When unstrained ZnV2O6 (C2/m) is measured, the smallest direct gap is 2.6 eV (powder, diffuse reflectance). We ran hybrid DFT (HSE06) on brannerite-type ZnV2O6 (space group C2/m, #12) (+2% uniaxial strain along [001], other dimensions held) and found that its theoretical smallest valence-to-conduction band gap at the same k-point is 3.722 eV and its harmonic mean of the directional hole effective masses is 1.243 m_e.

We ran DFT-PBEsol on tetragonal MoPd4Au3 (space group I4/mmm, #139) and found that its theoretical electronic band gap is 0.00 eV.

When monoclinic Y3Ga2SiGe (space group Cm, #8) is calculated with mBEEF (remark: doubtful: it includes the strain energy of another functional's geometry), the enthalpy of formation is -0.78 eV/atom.

We ran DFT-PBEsol on monoclinic MoAu4 (space group C2/m, #12) (on the lattice of CrAu4) and found that its mean NN distance is 2.796 Å and its mean distance between the molybdenum site and the 12 closest atoms is 2.842 Å.